Computed values

According to DFT (PBEsol), AlB2-type NbB2 in P6/mmm (uniaxially strained by -0.5% along [0001]) has a phonon-limited in-plane resistivity ρ_ab at 300 K of 8.548 μΩ·cm, a phonon contribution to the c-axis resistivity at 300 K of 8.102 μΩ·cm, an EPC constant λ of 0.686 and an electron mean free path at 300 K of 7.874 nm. Experiment gives unstrained NbB2 (AlB2 type, P6/mmm) a resistivity of 32 μΩ cm (298 K). Experiment gives unstrained NbB2 (P6/mmm) a resistivity of 12 μΩ cm (293 K) and an electron–phonon coupling constant of 0.36 (polycrystal, by McMillan's formula, McMillan formula from calorimetric Tc and Debye temperature).